PbTi₂SiO₈ in P3m1 (P = 1 GPa) was studied in PBEsol0, where its calculated smallest direct gap equals 4.097 eV.

Within WC, ScInO₃ in R32 (under uniaxial strain of -0.8% in the [112̄0] direction) is found to have a calculated smallest direct gap of 3.089 eV.

Experimentally, unstrained ZnSnO3 (R-3) has an optical gap of 3.7 eV (at an unstated temperature, by optical absorption). zinc metastannate in R32 (-3.6% biaxial (0001) strain at constant perpendicular cell length) was studied in DFT (LDA), where its calculated smallest direct gap equals 1.285 eV.

Within hybrid DFT (HSE06), a two-dimensional crystal of BiSb₃S₆ (remark: doubtful: the cells may differ in a second way, such as a distortion that only some of them made, so their differences needn't come from the stated change) is found to have a calculated smallest direct gap of 2.276 eV.